First-principles data

Within r2SCAN+rVV10, orthorhombic GeSe ((001)-plane biaxial strain: +3%) is found to have a unit-cell edge length a of 11.34 Å, a unit cell dimension b of 3.920 Å, a lattice constant c of 4.370 Å, a crystal density of 5.185 g/cm³, an average nearest-neighbor distance ⟨d_NN⟩ of 2.549 Å and a shortest center-to-vertex distance in the Se coordination polyhedron of 2.549 Å. In experiments on GeSe (orthorhombic layered alpha phase, Pnma), a = 10.84 Å (powder, Pnma setting, X-ray diffraction reference card, on the paper's own axes). In experiments on unstrained GeSe (orthorhombic, Pnma), the density is 5.6 g/cm³ (298 K).
hafnium zirconium iron antimonide (Hf3Zr3FeSb2) in P-62m was studied in DFT-HSE06 (remark: doubtful: it includes the strain energy of another functional's geometry), where its formation enthalpy equals -0.45 eV atom⁻¹.
Within DFT-PBEsol, Cd2SnGeAs4 in Aem2 is found to have a cell volume per atom of 26.6 Å^3/atom.
YPt2B2C in I4/mmm (-1% uniaxial strain along [001]) was studied in DFT-PBEsol, where its cell volume per atom equals 12.6 Å^3/atom.
Hf3VFe4 in P4/mmm was studied in DFT-r2SCAN (remark: doubtful), where its net spin moment equals 0.29 μB per atom.
Within PET-OMat-S (machine-learned potential), niobium platinum silicide (Nb2PtSi2) in Immm (remark: without LO-TO splitting) is found to have a top zone-centre optical mode of 500 cm^-1.
the Ta-V-Ni-Mg compound TaV2Ni6Mg3 in Cmmm was studied in DFT-PBEsol, where its formation enthalpy equals -0.15 eV atom⁻¹.
Within rev-vdW-DF2, WTe2 in P63mc is found to have a cell volume per atom of 25.1 Å^3/atom.
GdAgOSe in P4/nmm was studied in DFT-HSE06, where its cell volume per atom equals 18.7 Å^3/atom.
C6H3F3 in C2/c (at 6 GPa) was studied in DFT (LDA), where its electron band mass equals 2.68 m₀.
Within DFT-PBEsol, lead hafnium manganese oxide (Pb3HfMn2O9) in P-3m1 is found to have a net spin moment of 0.00 μB per atom.
the Pt-Zn compound PtZn8 in I4/mmm was studied in DFT-r2SCAN, where its unit-cell edge length a equals 8.164 Å, its lattice constant c equals 3.785 Å, its crystal density equals 9.453 g/cm³, its average nearest-neighbor distance ⟨d_NN⟩ equals 2.695 Å, its shortest center-to-vertex distance in the Zn coordination polyhedron equals 2.691 Å and its longest Zn–neighbour distance in the first coordination sphere equals 2.729 Å.
Within B3PW91, brookite TiO2 (+0.75% [100] uniaxial strain) is found to have a calculated E_g of 4.04 eV. When unstrained TiO2 (brookite, Pbca) is measured, the band gap is 3.2 eV.
Within PET-MAD-S 1.6+D3(BJ) (machine-learned potential), Sc5C3N in P63mc is found to have an elastic stiffness constant C44 of 77.80 GPa, a VRH Poisson's ratio of 0.303, a longitudinal wave velocity of the polycrystalline aggregate of 7.618 km/s, an isotropic aggregate V_S of 4.051 km/s and a Debye temperature Θ_D from the average sound velocity of 541.9 K.
Mg2As2O7 in P-1 was studied in SevenNet-0+D3(BJ) (machine-learned potential), where its cell volume per atom equals 12.1 Å^3/atom. Experiment gives Mg2As2O7 (C2/m) a volume of 11.77 Å³/atom (diffraction).
Within DFT-PBEsol, ordered Sn3.5Si0.5Pb3 in R3m is found to have a cell volume per atom of 36.3 Å^3/atom.
Within SCAN+rVV10, Pt2CoAl3 in P4/mmm is found to have an average DOS within approximately ±0.2 eV of the Fermi level of 0.384 states/eV per atom.
the Pd-Ag-Cu compound Pd2AgCu3 in Fddd was studied in DFT-PBEsol, where its incompressibility equals 169 GPa.
Hf5CN4 in R-3m was studied in DFT (LDA), where its average DOS within approximately ±0.2 eV of the Fermi level equals 0.294 states/eV per atom.
Within DFT-HSE06, an isolated sheet of CrOCl (uniaxially strained in-plane by +0.5%, normal to a shortest lattice vector) is found to have a net spin moment of 1.00 μB per atom.
magnesium rhodium cobalt carbide (MgRh2CoC) in P4/mmm was studied in DFT-HSE06, where its calculated E_g equals 0.00 eV.
alpha-quartz GeO2 (-2% [0001] uniaxial strain) was studied in DFT-PBEsol, where its cell volume per atom equals 13.5 Å^3/atom. In experiments on unstrained GeO2 (P3121), the volume is 13.54 Å³/atom (298 K, diffraction).
Within DFT-PBEsol, the V-Cr-Fe compound V2CrFe in Fm-3m ([110], [001] shear strain component = +3%) is found to have an average DOS within approximately ±0.2 eV of the Fermi level of 0.490 states/eV per atom, an average v_F of 2.744 10⁵ m/s, an energy relative to the unstrained structure of 2.618 meV/atom and a τ_shear of 2.443 GPa.
Within PBE0, strontium calcium tin silicide (Sr6Ca6SnSi5) in P-6 ((0001)-plane biaxial strain: -1.5%) is found to have a calculated E_g (direct) of 1.075 eV.